Computed values

compound & symmetry & system & method & remark & result & experimental value \\
\hline
In4AsN3 & P-43m & - & PBE+D3(BJ) & doubtful: it includes the strain energy of another functional's geometry & InAs–InN mixing energy (F$\bar{4}$3m endmembers as reference) 168.0 meV atom⁻¹ & - \\
löllingite (FeAs$_{2}$) & - & - & PET-OMAD-S (machine-learned potential) & without LO-TO splitting & ω$_{max}$(Γ) 325 1/cm & - \\
Al$_{2}$AsP & R$\bar{3}$m & - & r2SCAN & - & density of electronic states g(E) within roughly 0.2 eV on either side of the Fermi level 0.274 states/eV per atom; avg. Fermi velocity v$_{F}$ 7.145 10⁵ m/s & - \\
rock-salt ScAs & Fm-3m & at 15 GPa & r2SCAN & - & density of electronic states g(E) within roughly 0.2 eV on either side of the Fermi level 0.112 states/eV per atom & - \\
Li$_{8}$PbO$_{6}$ & R$\bar{3}$ & - & GLLB-SC & doubtful & hole eff. mass (directional harmonic avg.) 2.222 mₑ & - \\
TiSi$_{2}$C$_{3}$ & I$\bar{4}$m2 & biaxially strained by +3% in the (001) plane & PBEsol on HSE06 bands + spin-orbit coupling & - & directionally averaged electron mobility at 300 K 149.4 cm²/(V s); average in-plane electron mobility at 300 K (strain plane) 199.4 cm²/(V s); 300 K average hole mobility in the plane of the applied strain 188.1 cm²/(V s) & - \\
fcc Ir & Fm$\bar{3}$m & under an applied pressure of 8 GPa & r2SCAN & - & volume 14.0 Å^3/atom & Ir (Fm-3m) at ambient pressure: volume 14.15 Å³/atom (diffraction) \\
fluorite-type PtAl$_{2}$ & - & - & rSCAN & - & volume 17.2 Å^3/atom & volume 17.20 Å³/atom (diffraction) \\
4H-Ag & P6$_{3}$/mmc & biaxially strained by -4.5% in the (0001) plane & r2SCAN & - & theoretical energy band gap 0.00 eV & unstrained Ag (Fm-3m): band gap 0 eV (a metal, no gap) \\
LaAlGe & I41md & at 1.5 GPa & PBEsol & - & volume 22.4 Å^3/atom & LaAlGe (I41md) at ambient pressure: volume 23.23 Å³/atom (diffraction) \\
Li5Mg3 & Cmmm & - & LDA & - & E$_{form}$ -0.06 eV/atom & - \\
MoNbAlC & P$\bar{6}$m2 & - & PBEsol & - & lowest Γ-point phonon frequency excluding acoustic modes (imaginary reported as negative) 81.57 1/cm; ρ$_{ph}$(300 K) in the ab plane 15.34 μΩ cm; c-axis electron-phonon resistivity at 300 K 62.21 μΩ cm; electron-phonon mass enhancement parameter λ 0.353; electron mean free path at 300 K 7.636 nm & - \\